## NiO in F-43m
DFT-LDA results
density of states within about 0.2 eV of the Fermi level: 1.109 states/eV per atom
mean Fermi velocity: 3.029 10⁵ m/s
spin polarisation near the Fermi level: -15.81 %
shear modulus (Hill average): 16.99 GPa
Young's modulus (Hill average): 49.49 GPa
elastic constant C11: 196.7 GPa
experimental value: NiO (Fm-3m): shear modulus 90.8 GPa (at 298 K, from the elastic constants), Young's modulus 220 GPa (298 K, fully dense)

## CoAg2 in Fm-3m
optB88-vdW results
remark: doubtful: the average over energy may be far from the value at the Fermi level itself, and can even change the other way
density of states within about 0.2 eV of the Fermi level: 1.695 states/eV per atom

## TiHf₃N₄ in R-3m
LAK results
density of states within about 0.2 eV of the Fermi level: 0.300 states/eV per atom

## Ni₃Pt₃CoMn in P-4m2, ε_biax = -2.25% in the (001) plane
WC results
density of states within about 0.2 eV of the Fermi level: 1.312 states/eV per atom
largest spin moment on one atom: 2.975 μB